DFT results

Q: What does HSE06 give for Al2BiAsTe4 (space group P2/m)?
A: The calculated band gap is 0.00 eV.

Q: What does HISS give for ScGa3 (space group Fm-3m)?
A: The volume is 18.4 Å³/atom.
Measurements on ScGa3 (Pm-3m) find a volume of 17.17 Å³/atom (diffraction).

Q: What does GGA-PBEsol give for SrPtSi3 (space group I4mm)?
A: The density is 6.710 g/cm³, the mean distance to the nearest neighbour is 2.577 Å, the lattice constant a is 4.299 Å, the lattice constant c is 9.825 Å and the mean distance from the Pt site to its 5 nearest neighbours is 2.421 Å.
In experiments on it, a = 4.313 Å (X-ray powder diffraction).

Task: estimate the PET-OMAD-S+D3(BJ) (machine-learned potential) result for MgHgSi2As3P (space group P1) (remark: without LO-TO splitting).
Answer: highest zone-center phonon frequency 469 cm-1

Q: What does GGA-PBEsol give for Ta2W2Nb (space group C2/m)?
A: The lowest optical phonon at the zone centre (negative if imaginary) is 107.9 cm⁻¹.

Task: estimate the r2SCAN-L result for Cu2ZnPbO4 (space group C2/m).
Answer: calculated band gap 0.00 eV

Q: What does HSE06 give for LiSrCuF6 (space group P312) (uniaxial strain ∥ [1-100]: +2.25%)?
A: The lowest optical phonon at the zone centre (negative if imaginary) is 91.24 cm⁻¹.

Q: What does r²SCAN give for Ti2V4CN5 (space group P3m1)?
A: The volume is 9.0 Å³/atom.

Q: What does r²SCAN give for YSc3Ga2N6 (space group P2/m)?
A: The volume is 11.4 Å³/atom.

Task: estimate the GGA-PBEsol result for rutile GeO2 (space group P42/mnm) (+1.6% uniaxial strain along [001]).
Answer: energy relative to the unstrained cell 2.958 meV/atom and uniaxial stress, positive in tension 6.228 GPa

Q: What does GGA-PBEsol give for CsScS2O8 (space group P-3m1) (remark: without LO-TO splitting)?
A: The highest zone-center phonon frequency is 1261 cm-1.

Q: What does LDA give for MgHg2ZnSe4 (space group R3m) (uniaxial strain ∥ [0001]: +2.4%)?
A: The calculated band gap is 0.00 eV.